First-principles data

| formula | space group | system | method | remark | result | experimental value |
|---|---|---|---|---|---|---|
| alpha-CF4 | - | +1.5% equibiaxial strain in (001), other strain components zero | evGW0@r2SCAN | - | theoretical energy gap 15.2 eV | - |
| NiAgAu2In2 | #156 | - | hybrid DFT (HSE06) | without LO-TO splitting | highest optical phonon frequency at Γ 164 cm⁻¹ | - |
| Al5NP2As2 | R3m | - | DFT (r2SCAN) | - | cell length a 3.785 Å; c-axis lattice parameter 46.50 Å; density 3.114 g/cm³; average nearest-neighbour interatomic distance 2.247 Å | - |
| wurtzite CdSe | #186 | - | rSCAN | doubtful: it includes the strain energy of another functional's geometry | ΔE_f -0.7 eV atom⁻¹ | formation enthalpy = -144.8 kJ/mol, or -0.7504 eV/atom |
| B2 CoAl | #221 | - | DFT (PBEsol) | - | volume per atom 11 Å^3/atom | - |
| WMo3Se3Te5 | #156 | +3% equibiaxial strain in (0001), other strain components zero | rev-vdW-DF2 | doubtful | energy relative to the unstrained structure 21.25 meV/atom | - |
| C8H4N2S2 | P21/c | at 4.5 GPa | HSE06+D3 | - | volume per atom 10 Å^3/atom | C8H4N2S2 (P21/c) at ambient pressure: volume = 11.69 Å³/atom (153 K, diffraction) |
| CaFe2Si2 | #139 | -3% axial strain in the [001] direction | SOGGA11 | - | volume per atom 16 Å^3/atom | - |
| Sr2CoH5 | #107 | - | DFT (LDA) | - | hole conductivity effective mass (directional harmonic mean) 1.141 mₑ; G_Hill 32.89 GPa; E_VRH 81.51 GPa; elastic stiffness c11 88.21 GPa; elastic stiffness c12 40.59 GPa | - |
| C4Te6 | #14 | - | rVV10 | - | cell length a 6.552 Å; unit cell dimension b 7.582 Å; c-axis lattice parameter 11.43 Å; density 4.938 g/cm³; average nearest-neighbour interatomic distance 1.936 Å; β (conventional cell) 105.4 ° | - |
| Hf4Nb4Mo | #139 | -2.4% axial strain in the [100] direction | optPBE-vdW | - | DOS within ~0.2 eV of E_F 1.522 states/eV per atom | - |
| Ti4Pd3Au | Pm | - | hybrid DFT (HSE06) | - | DOS within ~0.2 eV of E_F 0.475 states/eV per atom; spin polarization near the Fermi level 7.93 %; max. atomic spin moment m_s 1.107 μ_B | - |